We ran PBEsol on Fe₉CoPtPd (space group #6) (+1.6% uniaxial strain along [001]) and found that its mean atomic volume is 12 Å^3/atom.

We ran PBEsol on an atomically thin sheet of tungsten(IV) sulfide (WS₂) (+2% biaxial strain in its plane) and found that its E_strained − E_unstrained is 12.27 meV/atom and its mean in-plane stress (σ_xx + σ_yy)/2 (negative in compression) is 3.450 N/m.

We ran PBE+D3 on indium monoarsenide (InAs) (+2% uniaxial strain along [001]) and found that its mean atomic volume is 29 Å^3/atom. Measurements on unstrained InAs (F-43m) find a volume of 27.79 Å³/atom (diffraction).

We ran PBE on ordered Mg₀.₅Zn₀.₅Cl₂ (space group #141) and found that its electron band mass is 0.30 m_e.

When Cd₂PI (space group #156) (+1% uniaxial strain along [11-20]) is calculated with HSE06, the computed bandgap is 0.7 eV.

When W4Mo3 (space group I4mm) is calculated with PBEsol, the electronic density of states near the Fermi level (within about 0.2 eV) is 0.791 states/eV per atom.

When Pd₃As (space group #82) (+2% biaxial strain in the (001) plane, other dimensions held) is calculated with r2SCAN, the electronic density of states near the Fermi level (within about 0.4 eV) is 0.431 states/eV per atom, the E_strained − E_unstrained is 11.79 meV/atom and the average in-plane stress (tensile positive) is 5.879 GPa.

When Ta₃AlC₂ (space group #194) (-1% uniaxial strain along [0001]) is calculated with r2SCAN, the a is 3.098 Å, the unit cell dimension c is 19.01 Å, the crystal density is 12.48 g cm⁻³, the avg. NN distance r_NN is 2.298 Å, the distance from aluminum to the closest atom in its first coordination shell is 2.828 Å and the largest Al–ligand distance in the first coordination shell is 3.098 Å. In experiments on unstrained Ta3AlC2 (P63/mmc), a = 3.09, c = 19.16 Å and the density is 12.2 g/cm³ (theoretical density from lattice parameters).

When BaAg₂SnS₄ (space group #23) (+1% biaxial strain in the (001) plane) is calculated with SevenNet-l3i5 (machine-learned potential), the E_strained − E_unstrained is 0.837 meV/atom and the average in-plane stress (tensile positive) is 0.521 GPa.

We ran PBE on ZrHf3O8 (space group P2/m) and found that its mean atomic volume is 13 Å^3/atom.

When B2 ZrRu (space group Pm-3m) (at 12 GPa) is calculated with PBE, the mean atomic volume is 16 Å^3/atom. In experiments on ZrRu (Pm-3m) at ambient pressure, the volume is 17.21 Å³/atom (diffraction).

When Cd₂Si₂S₃Te₃ (space group #12) is calculated with PET-OMAD-S (machine-learned potential) (remark: doubtful: it includes the strain energy of another functional's geometry), the formation energy per atom is -0.2 eV/atom.

When CoNiGeSi (space group Pmc21) (+1.5% uniaxial strain along [010]) is calculated with PBEsol, the a is 3.176 Å, the b is 5.908 Å, the unit cell dimension c is 5.244 Å, the crystal density is 7.370 g cm⁻³, the avg. NN distance r_NN is 2.287 Å and the distance from nickel to the closest atom in its first coordination shell is 2.276 Å.

We ran PBEsol on ordered Sn₀.₁₂₅Si₀.₈₇₅ (space group #25) and found that its transverse sound velocity v_t of the polycrystalline aggregate is 4.203 km s⁻¹ and its Debye temperature from elastic constants is 498.4 K.

When MgCuP (space group #62) (+2% biaxial strain in the (100) plane, other dimensions held) is calculated with PBEsol, the avg. NN distance r_NN is 2.485 Å, the distance from phosphorus to the closest atom in its first coordination shell is 2.422 Å and the largest P–ligand distance in the first coordination shell is 2.781 Å.

We ran GFN1-xTB (tight binding) on PbSi₃C₄ (space group #156) and found that its hole effective mass m_h* harmonically averaged over directions is 1.464 m_e, its Voigt–Reuss–Hill shear modulus is 108.2 GPa, its isotropic Young's modulus in the Voigt–Reuss–Hill (VRH) scheme is 269.1 GPa, its stiffness matrix element C11 is 337.3 GPa and its stiffness matrix element C12 is 108.9 GPa.

We ran PBE on MgCdCu₄Si₂Se₈ (space group #6) (-1% biaxial strain in the (001) plane) and found that its hole effective mass m_h* harmonically averaged over directions is 0.367 m_e.

When LiZn₅O₃F₅ (space group #160) is calculated with SevenNet-0 (machine-learned potential), the lowest zone-center optical phonon frequency (negative if imaginary) is 67.79 cm-1.

When δ-WN (space group P-6m2) (+2.4% biaxial strain in the (0001) plane) is calculated with PBE+SOC, the electronic density of states near the Fermi level (within about 0.2 eV) is 0.571 states/eV per atom and the average band velocity magnitude at E_F is 6.055 10⁵ m/s.

When Al₂NP (space group #160) (-0.75% biaxial strain in the (0001) plane) is calculated with PET-MAD-S 1.6 (machine-learned potential), the E_strained − E_unstrained is 1.220 meV/atom and the average in-plane stress (tensile positive) is -1.771 GPa.

When Mn₆AgZnN₂ (space group #123) is calculated with LDA, the mean atomic volume is 10 Å^3/atom.

When AsNbO4 (space group Cmmm) is calculated with PBEsol, the bulk modulus B is 165 GPa.

We ran PBE on an atomically thin sheet of gallium monoselenide (GaSe) (+1.5% uniaxial strain in its plane, at right angles to a shortest lattice vector) and found that its E_strained − E_unstrained is 1.424 meV/atom and its σ_2D (uniaxial, tensile positive) is 0.963 N/m.

When YLuO3 (space group R32) (+1% biaxial strain in the (11-20) plane) is calculated with PBE, the E_strained − E_unstrained is 1.775 meV/atom and the average in-plane stress (tensile positive) is 2.163 GPa.

When ordered Hf₀.₅Zr₀.₅O₂ (space group #115) (-1.5% biaxial strain in the (001) plane, other dimensions held) is calculated with HSE06@PBE, the computed bandgap is 6.4 eV.

When Zn₃Se₂Te (space group #186) is calculated with PET-OMAD-S+D3(BJ) (machine-learned potential), the bulk modulus B is 61 GPa.

When CuNi₂O₃ (space group #65) is calculated with PBE, the electronic density of states near the Fermi level (within about 0.4 eV) is 0.667 states/eV per atom, the spin polarization near the Fermi level is -10.00 % and the largest atomic spin magnetic moment is 1.494 μB.

When rocksalt columbium carbide (space group #225) is calculated with PBEsol, the electronic density of states near the Fermi level (within about 0.2 eV) is 0.360 states/eV per atom and the average band velocity magnitude at E_F is 8.203 10⁵ m/s.

We ran rev-vdW-DF2 on Au₂ZnSnS₄ (space group #121) (remark: doubtful: it includes the strain energy of another functional's geometry) and found that its formation energy per atom is -0.3 eV/atom.

We ran PBEsol on Sc₂ZnSiO₆ (space group #14) (remark: doubtful) and found that its hole effective mass m_h* harmonically averaged over directions is 3.013 m_e.

When bcc technetium is calculated with r2SCAN, the computed bandgap is 0.0 eV. Experiment gives Tc (hcp, P63/mmc) a band gap of 0 eV (a metal, no gap).

When VZn2Al (space group P4/mmm) is calculated with PET-MAD-S 1.6 (machine-learned potential), the stiffness matrix element C44 is 96.87 GPa, the Poisson's ratio (Voigt–Reuss–Hill average) is 0.237, the aggregate compressional wave velocity V_P is 5.912 km s⁻¹, the transverse sound velocity v_t of the polycrystalline aggregate is 3.471 km s⁻¹ and the Debye temperature from elastic constants is 478.8 K.